In the lab, AuCu3 (Pm-3m) shows a formation enthalpy of -29 kJ/mol (320 K). According to PET-OMAD-S (machine-learned potential), L12 AuCu3 has a formation energy from the elements of -0.05 eV atom⁻¹. According to DFT (PBE), Ta2MoB6 in R-3m has a formation energy from the elements of -0.52 eV atom⁻¹. According to rVV10, TaW7 in Im-3m, cubic has a formation energy from the elements of -0.05 eV atom⁻¹. According to PET-MAD-S 1.6 (machine-learned potential), AlAsNP in Pmm2, orthorhombic has a formation energy from the elements of -0.15 eV atom⁻¹. At the r2SCAN+SOC level, LaPd2 in P6/mmm shows a formation energy from the elements of -0.78 eV atom⁻¹. At the DFT (PBEsol) level, ZrRuNiSi2 in I-4m2 shows a formation energy from the elements of -0.84 eV atom⁻¹. Measurements on H2Ti (phase not stated) find a formation enthalpy of -144.3 kJ/mol (298 K). According to rSCAN, H2Ti in P42/mnm, tetragonal (remark: doubtful: it includes the strain energy of another functional's geometry) has a formation energy from the elements of -0.36 eV atom⁻¹. According to DFT-LDA, C2NbTi in P4/mmm, tetragonal has a formation energy from the elements of -0.83 eV atom⁻¹.